rhombohedral perovskite potassium niobate
functional: PET-OMAD-S (machine-learned potential)
volume: 13 Å³ per atom
experiment: KNbO3 (P4mm): volume = 12.98 Å³/atom (diffraction)

Tl3AsSe3 (thallium arsenic selenide) (space group R3m, rhombohedral), biaxial ε_∥ = +1%, (10-10) plane
functional: WC
volume: 29 Å³ per atom
experiment: unstrained Tl3AsSe3 (R3m): volume = 28.50 Å³/atom (diffraction)

ordered Al0.625In0.375P0.25As0.25Sb0.5 (space group Cm, monoclinic), biaxial ε_∥ = +0.8%, (010) plane
functional: PET-OMAD-S (machine-learned potential)
volume: 27 Å³ per atom

Y2O2Te (yttrium oxytelluride) (space group I4/mmm, tetragonal)
functional: PET-OMat-S (machine-learned potential)
volume: 19 Å³ per atom

AuFeMn2O6 (space group R3, rhombohedral)
functional: SevenNet-l3i5 (machine-learned potential)
volume: 11 Å³ per atom

LiTaF3 (space group P63/mmc), -1.6% uniaxial strain along [1-100]
functional: DFT-r2SCAN
volume: 17 Å³ per atom

AlBN2 (space group P3m1, trigonal), biaxial ε_∥ = -3%, (0001) plane
functional: DFT-PBE
volume: 8 Å³ per atom

YAl5N6 (space group P2/m, monoclinic)
functional: DFT-PBEsol
volume: 9 Å³ per atom

AlB2-type scandium diboride (space group P6/mmm, hexagonal), uniaxial strain ε = +2% along [11-20]
functional: RPBE
volume: 10 Å³ per atom
experiment: unstrained ScB2 (P6/mmm): volume = 10.08 Å³/atom (diffraction)

TaNbCN (space group P3m1), +1.2% uniaxial strain along [0001]
functional: PET-OMat-S (machine-learned potential)
volume: 11 Å³ per atom

NaCl-type yttrium monosulfide
functional: DFT (LDA)
volume: 20 Å³ per atom
experiment: volume = 20.65 Å³/atom (diffraction)

LiBiO2 (space group P4mm, tetragonal)
functional: SevenNet-l3i5+D3(BJ) (machine-learned potential)
volume: 14 Å³ per atom
experiment: LiBiO2 (Ibam): volume = 14.51 Å³/atom (diffraction)